PBE+D3(BJ) gives ordered In0.5Ga0.5Se0.75Te0.25 [P3m1, no. 156] a volume of 28.0 Å3/atom. Experimentally, unstrained Al2SiO5 (P-1) has a volume of 9.19 Å³/atom (diffraction). rigid-ion Morse (force field) gives kyanite (Al2SiO5) [P-1, no. 2] (+3% axial strain in the [001] direction) a volume of 9.2 Å3/atom. In the lab, Ag3 Sn1 (Pmmn) at ambient pressure shows a volume of 18.49 Å³/atom (diffraction). WC predicts that Ag3 Sn1 [P-6m2, no. 187] (pressurized to 5 GPa) has a volume of 17.8 Å3/atom. PBE+D3(BJ) predicts that Nb1 S4 Sn1 [P-3m1, no. 164] has a volume of 20.3 Å3/atom. PBE predicts that Y2SbTe2S [P-3m1] has a volume of 27.8 Å3/atom. MACE-MPA-0 (machine-learned potential) predicts that SnSiO4 [R-3m] has a volume of 22.3 Å3/atom. r2SCAN gives H1 Li1 O6 Ta2 [R3, no. 146] a volume of 9.6 Å3/atom. PBEsol predicts that Ge2 Pd1 Ti1 [Pmm2, no. 25] has a volume of 15.5 Å3/atom. rev-vdW-DF2 gives Al2 Cu1 Ge1 S5 [P3m1, no. 156] a volume of 17.6 Å3/atom. Experiment gives CsCuCl3 (P6122) a volume of 26.94 Å³/atom (diffraction). SevenNet-0 (machine-learned potential) predicts that cesium copper trichloride [C222_1, no. 20] has a volume of 28.9 Å3/atom. Measurements on unstrained MnPd (Pm-3m) find a volume of 15.63 Å³/atom (diffraction). PBEsol gives B2 MnPd [Pm-3m, no. 221] (biaxial ε∥ = +0.5%, (001) plane) a volume of 14.0 Å3/atom. PET-MAD-S 1.6 (machine-learned potential) predicts that As2 Ba2 O2 Zn3 [I4/mmm, no. 139] (biaxial ε∥ = -3%, (100) plane) has a volume of 18.4 Å3/atom.